1. tetragonal Mn2La2O3Se2 (I4/mmm, no. 139), under uniaxial strain of -3% in the [100] direction: PBE+U highest spin magnetic moment among all atomic sites 4.516 μ_B; vs experiment: unstrained Mn2La2O3Se2 (I4/mmm): ordered moment 4.223 μB (for Mn, 12 K, time-of-flight neutron powder diffraction)
2. TaNbCN (P3m1): PET-MAD-S 1.6 (machine-learned potential) arithmetic mean of the Voigt and Reuss shear moduli 169.0 GPa, Young's modulus (Voigt–Reuss–Hill average) 419.1 GPa, C11 483.3 GPa, C12 170.0 GPa, C13 130.7 GPa, C33 588.9 GPa
3. tetragonal Ba8Sb4OH2 (I4/mmm, no. 139), +2.4% (001) biaxial strain: DFT (PBEsol) electron effective mass 0.18 m0
4. monoclinic CoTi3Si4 (Pm, no. 6): DFT (PBE) calculated energy band gap 0.00 eV
5. trigonal SnSi5 (P3m1, no. 156), [0001], [11-20] shear strain component = +3.6%: GFN1-xTB (tight binding) frequency of the lowest Γ-point optical mode (negative values denote imaginary frequencies) 50.83 cm⁻¹
6. α-Si3N4, under uniaxial strain of -2.4% in the [0001] direction: HSE06@PBE calculated min. direct gap 5.838 eV; vs experiment: unstrained Si3N4 (P31c): optical gap 5.6 eV (powder, diffuse reflectance edge)
7. Sr2ZrSnO6 (I4/m), +1.6% uniaxial strain along [001]: rigid-ion Morse (force field) volume 13.9 Å³ per atom
8. Mo6Co7 (R-3m): DFT (PBEsol) a 4.688 angstrom, lattice parameter c 25.13 angstrom, theoretical density 10.30 g cm⁻³, average nearest-neighbor distance ⟨dNN⟩ 2.446 angstrom, shortest Mo–neighbor distance in the first coordination shell 2.487 angstrom, longest Mo bond length in the first coordination shell 2.989 angstrom; vs experiment: a = 4.762, c = 25.61 Å (μ)
9. monoclinic ordered ZnS0.75Se0.25 (Pm, no. 6), ε = +1.5% along [001], all other strain components zero: DFT-LDA calculated min. direct gap 1.495 eV
10. trigonal Ru3SiGe4 (P3m1, no. 156), biaxially strained by -2.25% in the (0001) plane, cell otherwise fixed: PBE+SOC density of states N(E) averaged over approximately EF ± 0.2 eV 0.710 states/eV per atom
11. HfSeTe, freestanding sheet, ε_biax = +6% in plane: PET-OMat-S (machine-learned potential) energy difference ΔE with respect to the unstrained lattice 60.83 meV atom⁻¹, mean in-plane stress (σxx + σyy)/2 (negative in compression) 3.289 N/m
12. Pb5Sn2S5Se2 (R3m), +3% biaxial strain in the (10-10) plane: PET-OMAD-S (machine-learned potential) energy difference ΔE with respect to the unstrained lattice 9.478 meV atom⁻¹, average in-plane normal stress (+ tensile, − compressive) 1.911 GPa
13. tetragonal NbMoWO9 (P4mm, no. 99): DFT (PBE) (remark: doubtful: it includes the strain energy of another functional's geometry) E_f -2.01 eV per atom
14. orthorhombic V2TiWSi4 (Pmm2, no. 25), -2.25% (100) biaxial strain: DFT (PBEsol) longest V bond length in the first coordination shell 3.114 angstrom, lattice strain perpendicular to the (100) planes 3.019 %
15. hexagonal CuLi2KS2 (P-6m2, no. 187): DFT (PBE) (remark: doubtful) density of states N(E) averaged over approximately EF ± 0.2 eV 0.024 states/eV per atom
16. cubic GaLiF4 (P-43m, no. 215): DFT (PBEsol) calculated min. direct gap 5.571 eV
17. AuLi7O4 (R-3m), at 16 GPa: DFT (PBE) volume 10.4 Å³ per atom
18. Mg2HfSiO6 (Cc): r2SCAN meta-GGA calculated min. direct gap 5.607 eV
19. tetragonal Ga2MgGeN4 (I-4, no. 82): PET-MAD-S 1.6 (machine-learned potential) bulk elastic modulus 175 GPa
20. trigonal Ga2NP (P3m1, no. 156), biaxially strained by -3% in the (0001) plane, cell otherwise fixed: DFT (PBE) average nearest-neighbor distance ⟨dNN⟩ 2.057 angstrom, shortest N–neighbor distance in the first coordination shell 1.960 angstrom, longest N bond length in the first coordination shell 2.068 angstrom
21. Co2P (Pnma), -1.2% biaxial strain in the (100) plane: DFT (PBEsol) energy difference ΔE with respect to the unstrained lattice 3.657 meV atom⁻¹, average in-plane normal stress (+ tensile, − compressive) -4.629 GPa
22. tetragonal Hf2PbBaO6 (P4/mmm, no. 123): DFT (PBEsol) theoretical density 9.286 g cm⁻³, average nearest-neighbor distance ⟨dNN⟩ 2.240 angstrom, a 4.148 angstrom, lattice parameter c 8.290 angstrom, average Ba-site bond length (12 nearest neighbors) 2.937 angstrom
23. CaAl2Si2 (P-3m1), +2% biaxial strain in the (0001) plane: DFT (PBE) a 4.241 angstrom, lattice parameter c 6.998 angstrom, theoretical density 2.288 g cm⁻³, average nearest-neighbor distance ⟨dNN⟩ 2.654 angstrom, shortest Si–neighbor distance in the first coordination shell 2.550 angstrom, longest Si bond length in the first coordination shell 2.591 angstrom; vs experiment: unstrained CaAl2Si2 (P-3m1): a = 4.13, c = 7.145 Å (diffraction)
24. orthorhombic NbW5 (Cmmm, no. 65): DFT (PBEsol) density of states N(E) averaged over approximately EF ± 0.2 eV 0.430 states/eV per atom
25. tetragonal ordered Mn3Sn0.5Ge0.5 (P4/mmm, no. 123): DFT (PBE) (remark: not the ground state) E_f 0.07 eV per atom
26. hexagonal CoMn (P-6m2, no. 187), under uniaxial strain of +3% in the [0001] direction: r2SCAN meta-GGA a 2.426 angstrom, lattice parameter c 4.032 angstrom, theoretical density 9.200 g cm⁻³, average nearest-neighbor distance ⟨dNN⟩ 2.426 angstrom, shortest Mn–neighbor distance in the first coordination shell 2.426 angstrom, longest Mn bond length in the first coordination shell 2.455 angstrom
27. tetragonal ordered BaZr0.5Ti0.5O3 (P4/mmm, no. 123), -2% (110) biaxial strain: DFT (PBE) volume 13.8 Å³ per atom
28. orthorhombic TaCrSr4O8 (Cmmm, no. 65): r2SCAN meta-GGA highest spin magnetic moment among all atomic sites 2.790 μ_B
29. tetragonal AlCo2Ti (P4/mmm, no. 123): r2SCAN meta-GGA magnetic moment per atom 0.25 Bohr magnetons per atom; vs experiment: AlCo2Ti (Fm-3m): saturation moment per atom 0.1875 μB (5 K, SQUID magnetometry)
30. Li2CuTeS3I (Cm), +1% biaxial strain in the (010) plane: DFT (PBEsol) reciprocal of the direction-averaged inverse hole effective mass 0.752 m0
31. orthorhombic In5Ag7 (Imm2, no. 44): DFT (PBEsol) longest Ag bond length in the first coordination shell 3.144 angstrom
32. trigonal ordered CuIn0.25Ga0.75O2 (P-3m1, no. 164): DFT (PBEsol) (remark: doubtful) reciprocal of the direction-averaged inverse hole effective mass 3.166 m0